orthorhombic BaMnF4 (barium manganese tetrafluoride) (Cmc21) by revTPSS, Reuss's bound, as under hydrostatic pressure => compression modulus 50 GPa
rock salt strontium monoselenide by RPBE => clamped-ion dielectric permittivity ε(∞) 4.98; vs experiment: electronic permittivity = 4.33 (rock salt (B1))
tetragonal SrO2 (strontium dioxide) (I4/mmm) by vdW-DF2 => ΔHf -2.23 eV atom⁻¹; vs experiment: formation enthalpy = -153.6 kcal/mol (298 K)
Tl2CeP2S7 (P21/c) by HSEsol => atomic volume 25.4 A^3/atom; vs experiment: volume = 25.06 Å³/atom (175 K, diffraction)
monoclinic Pb7O4(BO3)Br3 (C2/c) by r2SCAN+D4 => ΔHf -1.48 eV atom⁻¹
cubic UO2 (uranium(IV) oxide) (Fm-3m) by MS2 => unit cell dimension a 5.420 Å; vs experiment: a = 5.47 Å (cubic)
monoclinic KZn4(BO3)3 (P2/c), r²SCAN-relaxed geometry by G₀W₀@r2SCAN, plus r2SCAN's shift by spin-orbit coupling => calculated band gap Eg 5.93 eV
CaGeO3 perovskite (Pnma) by r2SCAN+rVV10 => ΔHf -2.55 eV atom⁻¹; vs experiment: CaGeO3 (triclinic, P-1): formation enthalpy = -1285.3 kJ/mol (298 K)
tetragonal dimanganese antimonide by BLYP => ΔHf 0.15 eV atom⁻¹; vs experiment: formation enthalpy = -7.8 kcal/mol (298 K)
alpha-bismuth triselenide by HSE06+D3 => compression modulus 46 GPa; vs experiment: bulk modulus = 53 GPa (rhombohedral tetradymite, 300 K, high-pressure powder XRD)
tetragonal Na2ZnGe2Se6 (I4/mcm) by r2SCAN+D3 => ΔHf -0.73 eV atom⁻¹
orthorhombic YNiAl2 (Cmcm) by DFT-PBEsol => unit cell dimension a 4.019 Å, lattice parameter b 10.144 Å, lattice parameter c 6.809 Å